Simulation summary

Compound	Space group	experimental value	Method	Computed energy gap [eV]
HgAuBr4	C2/c	-	r²SCAN+rVV10	0.50
Cs2MgZn3F12	R-3m	-	HSE	0.00
C10H11N3OS	P-1	-	HSE	3.66
KBiGeS3	P21/m	-	HSE	1.56
TlAl3S5	C2/m	-	HSE	2.67
2H-MoSeS	P63mc	MoSeS (P3m1): band gap 1.96 eV (film, 1 layer, 13 K, scanning tunnelling spectroscopy)	HSE	1.36
La4N3F	Cmmm	-	HSE	0.00
Nb3TeI7	P3m1	-	HSE	1.17